r²SCAN predicts that Ir2CuSn (Fm-3m, No. 225) has a density of states within about 0.2 eV of the Fermi energy of 0.318 states/eV per atom and an average Fermi velocity of 7.277 10⁵ m/s.

GGA-PBEsol gives Cd3Zn2Te5 (R3m) (+3% uniaxial strain along [11-20]) a calculated bandgap of 0.61 eV. As measured, Zn0.40Cd0.60Te (alloy, F-43m) has a band gap of 1.84 eV (film, 4.5 K, exciton photoluminescence plus binding energy).

GGA-PBEsol predicts that Ta3Ru (Pm-3n, No. 223) has an electrical resistivity at 300 K of 22.6 μΩ·cm.

HSE predicts that ordered Ti0.5Hf0.5Ga3 (P4/mmm, No. 123) has a formation energy per atom of -0.36 eV/atom.